CHN5O3 (Cc): theory against experiment

Volume: calculated: SevenNet-0+D3(BJ) (machine-learned potential) 11.59 Å³/atom; r2SCAN+rVV10 10.59 Å³/atom; PET-MAD-S 1.6+D3(BJ) (machine-learned potential) 11 Å³/atom; rVV10 10.93 Å³/atom; r2SCAN+D3(BJ) 10.9 Å³/atom; vdW-DF2 11.42 Å³/atom; HSE06+D3 11.35 Å³/atom; LDA 10.21 Å³/atom | expt.: 11.22 Å³/atom (173 K, diffraction)